Computed values

iodine pentoxide (I2O5) [P21/c]; PET-OMAD-S (machine-learned potential); atomic volume: 14.6 Å^3/atom
2H-WSe2 [P63/mmc]; r2SCAN+D3(BJ)-ATM; atomic volume: 20.8 Å^3/atom [measured: volume = 20.15 Å³/atom (diffraction)]